Computed values

| compound | symmetry | case | theory | result | measured |
|---|---|---|---|---|---|
| HfNbAlC | P-3m1, No. 164 | P-3m1-type order, 17% pairs of dissimilar atoms | PBE | density 8.268 g/cm³; mean distance to the nearest neighbour 2.401 Å; lattice constant a 3.188 Å; lattice constant c 28.33 Å | - |
| GaAl2PN4 | Pmm2, No. 25 | - | PBE+D3(BJ) | density 3.503 g/cm³; mean distance to the nearest neighbour 1.788 Å; lattice constant a 3.280 Å; lattice constant b 5.858 Å; lattice constant c 5.197 Å; mean distance from the P site to its first shell of neighbours 1.736 Å | - |
| InB3N4 | P-6m2 | - | PBE+D3(BJ) | density 3.537 g/cm³; mean distance to the nearest neighbour 1.703 Å; lattice constant a 2.950 Å; lattice constant c 12.66 Å; mean distance from the In site to its 3 nearest neighbours 1.703 Å | - |
| Ga6PAs2Sb3 | P3m1 | - | PBEsol | density 5.312 g/cm³; mean distance to the nearest neighbour 2.497 Å; lattice constant a 4.143 Å; lattice constant c 20.29 Å; mean distance from the Ga site to its 4 nearest neighbours 2.539 Å | - |
| rutile WO2 | P42/mnm | - | PBEsol | density 10.95 g/cm³; mean distance to the nearest neighbour 1.964 Å; lattice constant a 4.949 Å; lattice constant c 2.672 Å; mean distance from the W site to its 6 nearest neighbours 2.011 Å | WO2 (monoclinic, P21/c): density = 10.82 g/cm³ (X-ray density) |
| K2AgGaF6 | Fm-3m, No. 225 | - | PBEsol | density 3.986 g/cm³; mean distance to the nearest neighbour 2.171 Å; lattice constant a 8.509 Å; mean distance from the Ga site to its 6 nearest neighbours 1.903 Å | - |
| AgS | Pnma, No. 62 | - | PBE | density 5.300 g/cm³; mean distance to the nearest neighbour 2.347 Å; lattice constant a 20.51 Å; lattice constant b 7.570 Å; lattice constant c 4.518 Å; mean distance from the S site to its first shell of neighbours 2.639 Å | - |
| Rb2AuAlF6 | Fm-3m, No. 225 | - | PBEsol | density 5.383 g/cm³; mean distance to the nearest neighbour 2.132 Å; lattice constant a 8.563 Å; mean distance from the Au site to its 6 nearest neighbours 2.455 Å | - |
| Zr3Ti3WN7 | Cm | - | PBE | density 7.663 g/cm³; mean distance to the nearest neighbour 2.154 Å; lattice constant a 9.859 Å; lattice constant b 4.435 Å; lattice constant c 7.006 Å; β of the conventional cell 98.46 ° | - |
| Cr2AlNbSe6 | R3, No. 146 | - | PBEsol | density 5.917 g/cm³; mean distance to the nearest neighbour 2.495 Å; lattice constant a 6.355 Å; lattice constant c 16.79 Å; mean distance from the Se site to its 4 nearest neighbours 2.541 Å | - |
| beta-Si3N4 | P63/m, No. 176 | - | PBE | density 3.104 g/cm³; mean distance to the nearest neighbour 1.750 Å; lattice constant a 7.686 Å; lattice constant c 2.934 Å; mean distance from the Si site to its 4 nearest neighbours 1.752 Å | density = 3.2 g/cm³ (β, whisker), a = 7.608, c = 2.91 Å (β) |
| V7WCN5 | Amm2, No. 38 | - | PBE | density 7.387 g/cm³; mean distance to the nearest neighbour 2.021 Å; lattice constant a 5.870 Å; lattice constant b 5.830 Å; lattice constant c 8.177 Å; mean distance from the V site to its first shell of neighbours 2.053 Å | - |
| LaCuSi | P63/mmc, No. 194 | - | PBEsol | density 6.153 g/cm³; mean distance to the nearest neighbour 2.667 Å; lattice constant a 4.184 Å; lattice constant c 8.208 Å; mean distance from the Si site to its 3 nearest neighbours 2.416 Å | a = 4.265, c = 8.154 Å (diffraction) |
| Mg7Se2Te5 | R3m, No. 160 | - | PBE | density 3.561 g/cm³; mean distance to the nearest neighbour 2.718 Å; lattice constant a 4.495 Å; lattice constant c 77.23 Å; mean distance from the Mg site to its 4 nearest neighbours 2.757 Å | - |
| WPbSi2O8 | Pmmm, No. 47 | - | PBE | density 7.284 g/cm³; mean distance to the nearest neighbour 1.892 Å; lattice constant a 3.029 Å; lattice constant b 6.491 Å; lattice constant c 6.669 Å; mean distance from the W site to its 6 nearest neighbours 1.985 Å | - |
| NaNbO3 | Amm2, No. 38 | - | PBEsol | density 4.407 g/cm³; mean distance to the nearest neighbour 2.016 Å; lattice constant a 3.912 Å; lattice constant b 5.595 Å; lattice constant c 5.644 Å; mean distance from the Na site to its 12 nearest neighbours 2.806 Å | NaNbO3 (Pbcm): density = 4.57 g/cm³ (theoretical (X-ray) density) |